Simulation summary

Q: What does DFT-LDA give for a sheet of β-PbO (Pbcm) (4 layers)?
A: The calculated smallest direct gap is 2.267 eV.
Experimentally, bulk PbO (P4/nmm) has a smallest direct gap of 2.84 eV (300 K, optical absorption).

Q: What does GLLB-SC give for a two-dimensional (2D) nanosheet of WMoS4 (Cm, No. 8) (layer number N = 1)?
A: The calculated smallest direct gap is 2.441 eV.
In the lab, bulk WMoS4 (alloy, P63/mmc) shows a smallest direct gap of 1.92 eV (80 K, reflectance).

Q: What does HSE give for wolframite-type scandium orthoniobate(001) surface (10.1 Å thick film)?
A: The calculated smallest direct gap is 4.600 eV.
In the lab, bulk ScNbO4 (monoclinic wolframite-type, P2/c) shows a band gap of 4.8 eV (powder, UV-vis diffuse reflectance).

Task: estimate the HSE result for the (11-20) surface of wurtzite GaAs (P63mc) (8.0 Å film).
Answer: calculated smallest direct gap 2.376 eV
Experimentally, bulk GaAs (cubic, F-43m) has a band gap of 1.42 eV (direct).

Task: estimate the DFT-LDA result for the (110) surface of zinc-blende AlAs (F-43m) (10.1 Å film).
Answer: calculated smallest direct gap 1.271 eV
Experimentally, bulk AlAs (F-43m) has a smallest direct gap of 3.13 eV (Gamma-Gamma).

Task: estimate the GGA-PBE result for thallium pyrovanadate(10-10) surface (P-3m1, No. 164) (5.3 Å thick film).
Answer: calculated smallest direct gap 2.653 eV

Task: estimate the HSE06@PBE result for In3AlGa2P3As3(010) surface (Cm, No. 8) (12.2 Å thick film).
Answer: calculated smallest direct gap 1.801 eV

Task: estimate the HSE06@PBE result for InGaTe5 (I-4, No. 82).
Answer: calculated smallest direct gap 1.282 eV